compound; space group; case; method; remark; result; experiment
alpha-Ti; P63/mmc; -; r2SCAN; -; bulk modulus 117 GPa; bulk modulus = 105.1 GPa (isothermal)
Ca2MgSi2O7; P-421m; -; optB86b-vdW; -; energy of formation -3.1 eV per atom; formation enthalpy = -3876.9 kJ/mol (298 K)
Heusler Pd2TiSn; Fm-3m; -; HSE06; -; volume 16 Å³ per atom; -
orthorhombic copper germanate; -; -; r²SCANh; in its own antiferromagnetic order; net moment 0.0 μB per atom; -
MgCu2-type ScNi2; -; -; HSE06+D3; -; lattice constant a 6.757 Å; a = 6.926 Å (C15 Cu2Mg type)
RbSb; P2_12_12_1; geometry optimized at the r²SCAN+rVV10 level; r²SCAN+rVV10 with independent particles and HSE06's gap, where absorption reaches 1 per μm; -; calculated optical gap 1.15 eV; band gap = 0.88 eV
zinc-blende beryllium telluride; -; -; PBE0; of the electrons alone, at long wavelengths; "refractive index 2.59; birefringence 0.000"; refractive index = 2.65 (at 589 nm)
Fe2B2O5 (iron pyroborate); P-1; -; r²SCAN+rVV10; in its own antiferromagnetic order; net moment 0.0 μB per atom; -
K2Si2O5; Cc; -; AM05; -; calculated least direct gap 4.54 eV; -
TaCl3; C2/m; -; optB88-vdW; -; spin moment of Ta 0.00 μB; -
CuInTe2 (copper indium telluride); I-42d; -; RPBE; -; "isotropic shear modulus 18.5 GPa; isotropic Young's modulus 47.6 GPa; isotropic Poisson's ratio 0.284; elastic constant C11 52.5 GPa; elastic constant C12 29.3 GPa; elastic constant C13 28.7 GPa"; Young's modulus = 64 GPa (chalcopyrite, ultrasound), Poisson's ratio = 0.313
CsCl-type CsAu; Pm-3m; -; PBE; -; volume 42 Å³ per atom; volume = 38.71 Å³/atom (diffraction)
CaMg2; P6_3/mmc; -; revTPSS; -; volume 28 Å³ per atom; volume = 28.74 Å³/atom (293 K, diffraction)
chalcopyrite zinc silicon phosphide; I-42d; -; r²SCAN0; -; static permittivity 10; static permittivity = 11.52 (average over crystal directions)
chromium aluminum carbide MAX phase; -; -; r2SCAN; -; elastic constant C66 140 GPa; -
In2Te3 (diindium tritelluride); Imm2; geometry optimized at the r²SCAN+rVV10 level; mTASK; -; calculated band gap 1.4 eV; In2Te3 (sphalerite, high-temperature, F-43m): band gap = 1.0 eV (298 K, approximate)
RuIn3; P42/mnm; -; optB88-vdW; -; volume 23 Å³ per atom; -
CuSiO3·H2O; R-3; -; r²SCAN+U; -; "elastic constant C33 177 GPa; elastic constant C44 44.0 GPa; elastic constant C66 42.8 GPa"; -
NZP-type RbTi2(PO4)3; -; -; PBE0; -; "elastic constant C33 247 GPa; elastic constant C44 87.9 GPa; elastic constant C66 55.1 GPa"; -
Mg2Pb (magnesium plumbide); Fm-3m; -; r²SCAN-L; -; energy of formation -0.1 eV per atom; formation enthalpy = -52.72 kJ/mol (antifluorite, 300 K)
Sc2Al; P6_3/mmc; -; PBE0; -; net moment 0.1 μB per atom; -
cubic Laves phase SmRh2; -; -; vdW-DF3-opt2; -; volume 18 Å³ per atom; volume = 17.86 Å³/atom (diffraction)
eitelite Na2Mg(CO3)2; -; -; revPBE; -; energy of formation -1.8 eV per atom; -
BaFeF4; Cmc2_1; -; PBE+U; -; calculated least direct gap 3.34 eV; -
B2 LaMg; -; -; HSE06+D3; -; energy of formation -0.1 eV per atom; formation enthalpy = -5.7 kcal/mol (298 K)
ε-iron monosilicide; -; -; r2SCAN; -; spin moment of Fe 1.50 μB; -
GdFeO3-type YTiO3; -; -; r²SCANh; -; "isotropic shear modulus 80.0 GPa; isotropic Young's modulus 211 GPa; isotropic Poisson's ratio 0.320; elastic constant C11 319 GPa; elastic constant C12 163 GPa; elastic constant C13 166 GPa"; -
Zn2MoO4(TeO3); P2_1; -; r²SCAN+rVV10; -; volume 14 Å³ per atom; volume = 14.14 Å³/atom (293 K, diffraction)
NaB15; Imma; -; r2SCAN; -; volume 8 Å³ per atom; volume = 7.92 Å³/atom (diffraction)
α-lanthanum dicarbide; -; -; vdW-DF3-opt2; -; energy of formation -0.2 eV per atom; formation enthalpy = -17 kcal/mol (298 K)
C-type lutetium(III) oxide; -; -; r²SCAN0; -; lattice constant a 10.349 Å; a = 10.391 Å
KSi2P3; C2/c; -; B3LYP; -; "lattice constant a 10.302 Å; lattice constant b 10.302 Å; lattice constant c 21.483 Å; cell angle β 96.88 degrees"; -